Fe₂B (I4/mcm), P = 1.5 GPa / PBEsol+DMFT / long-time d-shell moment in the paramagnet (maximum over sites): 0.847 μB / largest unscreened (instantaneous) d-shell local moment: 1.920 μB / m*/m_band: 2.088
WMo₂Co (R3̄m) / DFT-PBEsol / formation energy per atom: 0.37 eV/atom
AgCo₄ (I4/m), lattice parameters set to IrCo₄ values / DFT (r2SCAN) / near-Fermi-level density of states (DOS, window half-width ≈ 0.2 eV): 0.752 states/eV per atom / spin polarization ratio near the Fermi energy: -67.60 % / maximum spin magnetic moment on a single atom: 1.836 μB
PdNi₂AuIn₆ (Pm) / SG4 / near-Fermi-level density of states (DOS, window half-width ≈ 0.2 eV): 0.263 states/eV per atom
Hf₄AlC₃ (P6₃/mmc), (112̄0) biaxial strain, ε = -0.5% / MS-PBEl / near-Fermi-level density of states (DOS, window half-width ≈ 0.4 eV): 0.214 states/eV per atom
Fe2Ni9Si (P4/mmm) / BEEF-vdW / near-Fermi-level density of states (DOS, window half-width ≈ 0.4 eV): 0.859 states/eV per atom / spin polarization ratio near the Fermi energy: -47.67 % / maximum spin magnetic moment on a single atom: 2.949 μB
CsZn₂I₅ (C2) / DFT (r2SCAN) / shear modulus (VRH average): 4.31 GPa / Young's modulus (Voigt–Reuss–Hill average): 11.00 GPa / Poisson's ratio (Voigt–Reuss–Hill average): 0.275 / longitudinal sound speed in the polycrystalline material: 1.784 km s⁻¹ / speed of sound (shear waves, polycrystal): 0.994 km s⁻¹
MnGa₂Se₄ (I4̄), under uniaxial strain of +0.5% in the [001] direction / hybrid DFT (HSE06) / computed electronic band gap: 2.50 eV; vs experiment: MnGa2Se4 (I-4): optical gap = 2.5 eV (at 298 K, from a Tauc plot of absorption, on a single crystal)
theta-Al₂Cu, (100) in-plane biaxial strain of +2.4%, no out-of-plane cell relaxation / EAM (force field) / energy relative to the unstrained structure: 15.01 meV/atom / direction-averaged in-plane stress σ_ip (positive for tension): 6.313 GPa
La₂Y₃ScS₉ (P3m1) / DFT-PBEsol / directional harmonic mean hole mass ⟨1/m_h*⟩⁻¹: 0.520 m_e
NiVO₄ (P2/c) / DFT (r2SCAN) / mean atomic volume: 9.3 Å3/atom
YTaN₂O (Ima2) / HLE17 / computed electronic band gap: 1.28 eV; vs experiment: YTaN2O (alloy, Pnma): band gap = 2.1 eV (diffuse reflectance)
Cs2TlPO4 (Imm2) / DFT-PBEsol (remark: without LO-TO splitting) / highest-frequency Γ mode without LO–TO splitting: 984 cm⁻¹
LaHI₂ (R3m) / rVV10 / lowest zone-center optical phonon frequency (negative if imaginary): 69.78 cm⁻¹
CaAg₆Si₂ (P4/mmm) / SCAN+rVV10 / formation energy per atom: -0.16 eV/atom
Fe₉Al₂In (P3̄m1) / LDA (VWN) / near-Fermi-level density of states (DOS, window half-width ≈ 0.4 eV): 0.813 states/eV per atom / spin polarization ratio near the Fermi energy: -28.73 % / maximum spin magnetic moment on a single atom: 2.300 μB